Computed values

crystal	symmetry	system	theory	remark	average volume per atom [A^3/atom]	experimental value
spinel Co₃O₄	-	+1.5% uniaxial strain along [001]	DFT (PBE)	doubtful	9.3	unstrained Co3O4 (Fd-3m): volume 9.37 Å³/atom (diffraction)
orthorhombic AuAlTeSe	No. 25	at 4 GPa	vdW-DF-C09	-	22.3	-
tetragonal Y₂PtZn	No. 123	-0.5% biaxial strain in the (001) plane	r2SCAN meta-GGA	-	21.8	-
chalcopyrite CuInSe2	I-42d	+0.75% biaxial strain in the (001) plane	PET-OMat-S+D3(BJ) (machine-learned potential)	-	24.4	unstrained CuInSe2 (I-42d): volume 24.30 Å³/atom (293 K, diffraction)